[EV93] monoclinic La2Bi4O9 in #5: mean electron effective mass = 1.54 electron masses
[HSE06] TaO2 in P21/c: calculated smallest direct gap = 1.374 eV [experiment: TaO2 (P42/mnm): band gap 0.3 eV (film, spectroscopic ellipsometry)]
[HSE06] trigonal NaBaVF6 in #149, (0001) plane strained biaxially by +0.5%: net magnetic moment = 0.22 μB per atom
[PBEsol] β-MoSi2 in P6222, -1.5% uniaxial strain along [11-20]: onset of strong absorption (10 per μm) = 1.229 eV, reflectance at 589 nm = 55.62 %, refractive index at 589 nm = 5.133, extinction coefficient at 589 nm = 2.942, refractive index at 193 nm = 2.159, extinction coefficient at 193 nm = 3.687 [experiment: unstrained MoSi2 (C11b, I4/mmm): refractive index 3.684 (single crystal, at 400 nm, in the basal plane, ellipsometry)]
[r²SCAN] LiYRhSb in F-43m: volume = 18.1 Å³ per atom
[r2SCAN+SOC] Sn2CdBi2 in I4/mmm (remark: doubtful: it includes the strain energy of another functional's geometry): formation energy = 0.23 eV per atom
[HSE06] double perovskite tricalcium tungstate, at a pressure of 4.5 GPa: lattice constant a = 5.483 Å, lattice constant b = 5.770 Å, lattice constant c = 9.605 Å, density = 5.304 g/cm³, mean distance to the nearest neighbour = 2.023 Å, shortest distance from O to its first shell of neighbours = 1.905 Å [experiment: Ca3WO6 (P21/c): a = 5.546, b = 5.809 Å (powder X-ray diffraction, on the paper's own axes)]
[PBEsol] tetragonal ordered HfGe0.5Si0.5O4 in #82, (001) plane strained biaxially by +1.5%: mean electron effective mass = 1.25 electron masses
[PBEsol] cubic SrZn4Sn in #216: formation energy = -0.10 eV per atom
[LDA (VWN)] monoclinic ZrMoS4 in #12: density of states within about 0.2 eV of the Fermi level = 0.639 states/eV per atom
[HSE06] tetragonal TaNi2Al2Ge in #139: density of states within about 0.4 eV of the Fermi level = 0.205 states/eV per atom
[PBEsol] orthorhombic indium monosulfide in #58 (remark: doubtful: it relaxed to a cell whose proportions differ from the given one's by over 8%): hole mass (harmonic mean over directions) = 0.316 m_e